DFT results

Crystal, Symmetry, System, Theory, Remark, Electron affinity [eV], expt.
SnZrS4, Imma, "(110)-oriented surface, thickness t = 5.1 Å", HSE06@PBE, -, 4.37, -
Hf2ZrS4Se2, C2/m, "sheet, 1 layer", PBE+D3(BJ), -, 5.12, -
Sn2GeS2Se4, Cm, "2D sheet, N = 2 layers", r2SCAN+D3(BJ), doubtful, 5.41, -
ordered Ga0.5Al0.5N, Pmn21, "(100)-oriented surface, thickness t = 6.3 Å", PBE, -, 3.64, -
2H-molybdenum ditelluride, -, "2D sheet, N = 2 layers", r2SCAN+rVV10, -, 3.91, "MoTe2 (P63/mmc): electron affinity = 4.14 eV (film, 5.6 nm, UPS valence edge combined with the Tauc gap)"
InGaSb2, P3m1, "(11-20) surface, 6.7 Å film", PBEsol, -, 4.45, -
WMoSe4, Pmma, "sheet, 2 layers", LDA, -, 4.18, -
AlB3N4, -, 2D sheet, PBE+D3(BJ), -, 1.50, -
Ga3InAs2Sb2, P3m1, "(11-20)-oriented surface, thickness t = 10.7 Å", r2SCAN+D3(BJ), -, 4.01, -
MgZn2O3, P3m1, "(11-20) surface, 4.8 Å film", PBEsol, -, 3.74, -
wurtzite zinc telluride, -, "(11-20)-oriented surface, thickness t = 8.7 Å", PBEsol, -, 3.44, "ZnTe (cubic, F-43m): electron affinity = 3.5 eV"
AlBN2, Pmc21, "(010)-oriented surface, thickness t = 15.0 Å", PBE, -, 3.13, -
ScSbSeTe2, -, 2D sheet, PW91, doubtful, 4.98, -
Mo2Se3Te, Pmc21, "sheet, 2 layers", PBE, doubtful, 3.61, -
ordered Cd0.2Zn0.8Se, R3m, "(11-20)-oriented surface, thickness t = 4.0 Å", SCAN, -, 3.38, -
Bi3SbSeTe5, Cm, "sheet, 3 layers", PBE+D3(BJ), doubtful, 4.31, -
SnSeS, -, 2D sheet, PBEsol, doubtful, 5.26, -
disilicon dinitride oxide (Si2N2O), Cmc21, "(010)-oriented surface, thickness t = 8.3 Å", PBE, -, 3.62, -
molysite (iron(III) chloride), -, "2D sheet, N = 3 layers", rev-vdW-DF2, not the ground state, 7.05, -
gamma-tin(II) fluoride, P41212, "(001)-oriented surface, thickness t = 10.2 Å", PBEsol, -, 2.64, -
Ga3As2Sb, Imm2, "(010) surface, 6.3 Å film", PBE, -, 4.55, -
ordered ZnS0.5Se0.5, P3m1, "(11-20)-oriented surface, thickness t = 9.6 Å", HSE06@PBE, -, 3.12, -
ordered Mg0.2Cd0.8Se, R3m, "(11-20)-oriented surface, thickness t = 4.4 Å", r2SCAN+D3(BJ), -, 3.69, -
AlIn2P2As, Cm, "(010)-oriented surface, thickness t = 10.3 Å", PBEsol, -, 4.27, -
3R-molybdenum disulphide, R3m, "2D sheet, N = 2 layers", rSCAN, doubtful, 4.53, MoS2 (P63/mmc): electron affinity = 4 eV
chalcopyrite silver thiogallate, I-42d, "(110)-oriented surface, thickness t = 10.0 Å", PBEsol, -, 4.28, -
silicon carbide (SiC), P63/mmc, "(10-10)-oriented surface, thickness t = 4.9 Å", PBEsol, -, 5.76, "SiC (4H, P63mc): electron affinity = 3.5 eV (300 K)"
InN, -, "(110) film, about 11 Å thick", PBE0@PBE, -, 4.83, -
Hg2P3Cl, C2/c, "(001)-oriented surface, thickness t = 3.7 Å", PBEsol, -, 3.45, -
beta-silicon nitride, -, "(0001)-oriented surface, thickness t = 7.3 Å", HSE06@PBE, -, 3.34, Si3N4 (amorphous): electron affinity = 2.1 eV
4H-SnS2, P63mc, "sheet, 1 layer", PBE+D3, -, 5.19, "SnS2 (P-3m1): electron affinity = 4.16 eV (single crystal, 300 K, slight surface contamination, possible band bending, XPS and IPES)"
GaSe, -, "neutral Se vacancy in a sheet, 36-atom cell", PBEsol, -, 4.70, -